Computed values

La2(CN2)3 in C2/m | r²SCAN | volume 15.0 Å³/atom
Cu6InGe in Pmm2 | r2SCAN+rVV10 | volume 12.9 Å³/atom
Y3Zr2N4 in C2/m | r²SCAN | volume 15.3 Å³/atom
Hf8CN4 in R-3m | r²SCAN | volume 14.4 Å³/atom
Pb5Te4Se in I4/mmm | r2SCAN+rVV10 | volume 33.2 Å³/atom
CuGe2As3 in Cc | r2SCAN+rVV10 | volume 21.7 Å³/atom
Nb3GaC in Pm-3m | r²SCAN | volume 15.7 Å³/atom
HfSn in P2_13 | r²SCAN | volume 22.5 Å³/atom; vs experiment: volume 21.88 Å³/atom (diffraction)
Mn4Al11 in P-1 | r²SCAN | volume 14.2 Å³/atom; vs experiment: volume 14.45 Å³/atom (diffraction)
BaIrGa6 in P4/mmm | r²SCAN | volume 20.0 Å³/atom
FeSi-type RuSi in P213 | r²SCAN | volume 13.0 Å³/atom
V5Se4 in I4/m, without spin polarization | r²SCAN | volume 17.0 Å³/atom
EuOsSi2 in P21/m | r²SCAN | volume 18.6 Å³/atom
δ-TaN in Fm-3m | r²SCAN | volume 10.6 Å³/atom; vs experiment: TaN (P6/mmm): volume 11.28 Å³/atom (diffraction)
MnAl2Si in P4_2/mnm | r²SCAN | volume 15.1 Å³/atom
NiTaO4 in I4_1md | r²SCAN | volume 10.6 Å³/atom
Zn3TeSe2 in Cc | r²SCAN | volume 24.6 Å³/atom
MnPtAl in P6_3/mmc | r²SCAN | volume 14.9 Å³/atom
PbRe2O6 in R-3m | r²SCAN | volume 13.0 Å³/atom
LaTaN3 in P2_1/c | r²SCAN | volume 13.7 Å³/atom
LiNi4Cd8 in I4/mmm | r²SCAN | volume 17.6 Å³/atom
AlTa3N4 in Pm-3m | r²SCAN | volume 10.3 Å³/atom
Sc2CuAl3 in R-3m | r²SCAN | volume 17.0 Å³/atom
Ti5CN4 in R-3m | r²SCAN | volume 9.6 Å³/atom